{"formula": "tetragonal Fe2As", "sg": "P4/nmm, No. 129", "xc": "PBEsol, Reuss's bound, as under hydrostatic pressure", "K_0 [GPa]": 167, "expt.": "bulk modulus = 168.6 GPa (high-pressure synchrotron X-ray diffraction)"}
{"formula": "wurtzite BeO", "sg": "P6_3mc, No. 186", "xc": "rev-vdW-DF2", "K_0 [GPa]": 214, "expt.": "bulk modulus = 220.1 GPa (298 K, isothermal)"}
{"formula": "orthorhombic Cr3C2", "sg": "Pnma, No. 62", "xc": "rVV10", "K_0 [GPa]": 309, "expt.": "bulk modulus = 319 GPa (polycrystal, ultrasonic interferometry)"}
{"formula": "stibnite Sb2S3", "sg": "Pnma, No. 62", "case": "cell and ions relaxed in r2SCAN+rVV10", "xc": "RPA", "remark": "Reuss's bound; only a stand-in for this quantity", "K_0 [GPa]": 26, "expt.": "bulk modulus = 26.9 GPa (pressure-volume equation of state)"}
{"formula": "Ta4AlC3 MAX phase", "xc": "BEEF-vdW", "K_0 [GPa]": 237, "expt.": "bulk modulus = 261 GPa (high-pressure X-ray diffraction)"}
{"formula": "CsH2PO4", "sg": "P21/m", "xc": "BEEF-vdW, Reuss's bound, as under hydrostatic pressure", "K_0 [GPa]": 19}
{"formula": "honeycomb Li2IrO3", "xc": "B3LYP, Reuss's bound, as under hydrostatic pressure", "K_0 [GPa]": 115, "expt.": "bulk modulus = 106 GPa (single crystal, synchrotron single-crystal XRD to 3.8 GPa)"}
{"formula": "spinel-type K2Cd(CN)4", "xc": "vdW-DF-cx", "K_0 [GPa]": 15}
{"formula": "In", "sg": "I4/mmm", "xc": "r²SCAN", "K_0 [GPa]": 42, "expt.": "bulk modulus = 41.1 GPa (tetragonal, 298 K)"}
{"formula": "orthorhombic YCu2", "sg": "Imma, No. 74", "xc": "revPBE", "K_0 [GPa]": 75}
{"formula": "magnetite (Fe3O4)", "xc": "AM05", "K_0 [GPa]": 178, "expt.": "bulk modulus = 181.85 GPa (magnetite, ultrasonic)"}
{"formula": "2H-GaS", "xc": "r²SCAN, Reuss's bound, as under hydrostatic pressure", "K_0 [GPa]": 14, "expt.": "bulk modulus = 37 GPa"}
{"formula": "infinite-layer LaNiO2", "xc": "optB88-vdW", "K_0 [GPa]": 152}
{"formula": "frankdicksonite (BaF2)", "xc": "r²SCAN0", "K_0 [GPa]": 63, "expt.": "bulk modulus = 57 GPa"}
{"formula": "CrOCl", "sg": "Pmmn", "xc": "vdW-DF3-opt2", "K_0 [GPa]": 46, "expt.": "bulk modulus = 29 GPa (orthorhombic FeOCl-type layered ambient phase, single crystal, single-crystal x-ray diffraction in diamond anvil cell)"}
{"formula": "monoclinic B4C", "sg": "Cm, No. 8", "xc": "r²SCANh", "K_0 [GPa]": 250, "expt.": "B4C (R-3m): bulk modulus = 248 GPa"}
{"formula": "crocoite (PbCrO4)", "xc": "revPBE", "remark": "it relaxed far from the starting structure", "K_0 [GPa]": 19, "expt.": "bulk modulus = 57 GPa (powder, 295 K, X-ray diffraction in a diamond cell)"}
{"formula": "CsCl-type LaAg", "sg": "Pm-3m", "xc": "r²SCAN", "K_0 [GPa]": 55, "expt.": "bulk modulus = 48.9 GPa (270 K, from measured elastic constants)"}
{"formula": "C49 ZrSi2", "xc": "rVV10", "K_0 [GPa]": 120}
{"formula": "monoclinic V6O13", "sg": "C2/m, No. 12", "xc": "BLYP", "K_0 [GPa]": 132}
{"formula": "rocksalt LiBr", "sg": "Fm-3m, No. 225", "xc": "MS2", "K_0 [GPa]": 32, "expt.": "bulk modulus = 24.3 GPa (piston volume)"}
{"formula": "orthorhombic Rb2CuCl4", "sg": "Cmce, No. 64", "xc": "r²SCANh", "K_0 [GPa]": 18}
{"formula": "Zr2SnC MAX phase", "xc": "rev-vdW-DF2", "K_0 [GPa]": 135}
{"formula": "fcc Cu", "xc": "PET-OMAD, Reuss's bound at 300 K, on a structure that the potential relaxed and DFT didn't", "K_0 [GPa]": 141, "expt.": "bulk modulus = 137 GPa (300 K)"}